rhombohedral Ca₃Zn₂As₂Se₂ in R-3m; r2SCAN+rVV10; formation energy from the elements: -1.5 eV/atom
CsLa2SbS2 in P-3m1; HSE; computed bandgap: 1.0 eV
tetragonal Pr₂TeSe₂ in I-42d; HSE (remark: 4f levels left out); computed smallest direct gap: 1.67 eV
orthorhombic Cs₂SnS₃(2 0 1) in Cmcm; r²SCAN; surface energy σ: 0.2 J m⁻²
AlRuO3 in R32; r²SCAN; magnetization M: 0.0 μ_B/atom
monoclinic CuNiO₂ in C2/m; r²SCAN; bulk modulus K: 182 GPa
monoclinic La₂Zr₃N₆ in C2/m; r²SCAN; V/N: 15 Å3/atom
rhombohedral KZr₄Ni₂P₃Te₂ in R-3m; r²SCAN; bulk modulus K: 95 GPa
YZrBe2Si2 in P-3m1; r²SCAN; average formation energy E_f for a vacancy set: 2.71 eV
orthorhombic LiB₆ in Cmmm; r²SCAN; mass density: 2.30 g/cm³; signed distance to the hull of all other phases (positive above): -15 meV per atom
zincblende CoO; r2SCAN+U+rVV10; formation energy from the elements: -1.2 eV/atom; vs expt.: CoO (Fm-3m): formation enthalpy -57.5 kcal/mol (298 K, crystalline)
tetragonal LaCo₉Ge₄ in I4/mcm; r²SCAN; maximum local moment m_max: 1.86 μB; magnetisation μ0M: 0.83 T; absolute DOS spin polarization at EF: 23 %; min(E_non-FM) − EFM: 4 meV per magnetic atom
herzenbergite (SnS); r²SCAN; V/N: 26 Å3/atom; vs expt.: volume 24.31 Å³/atom (diffraction)
trigonal Pd₂Te₃S in P-3m1; r2SCAN+rVV10; computed bandgap: 0.0 eV
cubic CoNiBe₂ in Fm-3m; r²SCAN; mass density: 6.60 g/cm³; signed distance to the hull of all other phases (positive above): -4 meV per atom; cohesion energy: 4.58 eV/atom; density of states at the Fermi level: 0.33 per eV per atom
orthorhombic Zn₂TeO₅(0 0 1) in Cmcm; r²SCAN; surface energy σ: 0.7 J m⁻²
tetragonal CsMg₅H₁₁ in P-42₁m; HSE; computed smallest direct gap: 3.85 eV
rhombohedral Zr₂Ru₃OsSi₂ in R3m; r²SCAN; mass density: 10.26 g/cm³; signed distance to the hull of all other phases (positive above): 62 meV per atom; cohesion energy: 6.68 eV/atom
monoclinic KSH(1 0 0) in P2₁/m; r²SCAN; surface energy σ: 0.1 J m⁻²
LuHfTiRu3 in P3m1; r²SCAN; shear modulus G: 90 GPa; Young's modulus E: 233 GPa
rocksalt LaS; RPA on RPBE's orbitals, for r2SCAN+rVV10's lowest face; E_surf (RPA): 0.81 J m⁻²
cubic LaPd₆Sn in Fm-3m; LDA; bulk modulus K: 170 GPa
TiNbN2 in P63/mmc; r²SCAN; bulk modulus K: 306 GPa
tetragonal NaBaHfSbO₆ in P4₂/mmc; HSE; formation energy from the elements: -2.5 eV/atom
tetragonal BaRh₂Sb₂ in I4/mmm; r2SCAN+rVV10; shear modulus G: 29 GPa; Young's modulus E: 75 GPa
tetragonal GeMo₂O₆(1 1 0) in P4₂/mnm, slab: large; r²SCAN; DFT-r2SCAN adsorption energy of atomic hydrogen: -0.85 eV
MgIr8Ga7 in Pm-3m; r²SCAN; bulk modulus K: 238 GPa
Y2Si2O7 in P21/m; r²SCAN; formation energy from the elements: -3.5 eV/atom
trigonal Ca₂₇PdC₂₆Se₉ in P3m1; B3LYP; formation energy from the elements: -0.8 eV/atom
monoclinic Y₃BiS₆ in C2/m; HSE; computed smallest direct gap: 2.51 eV
monoclinic CoReO₄ in C2/m; HSE; maximum local moment m_max: 2.59 μB; magnetisation μ0M: 0.00 T; min(E_non-FM) − EFM: -22 meV per magnetic atom
triclinic Al₃VO₆ in P-1; r2SCAN+U; V/N: 10 Å3/atom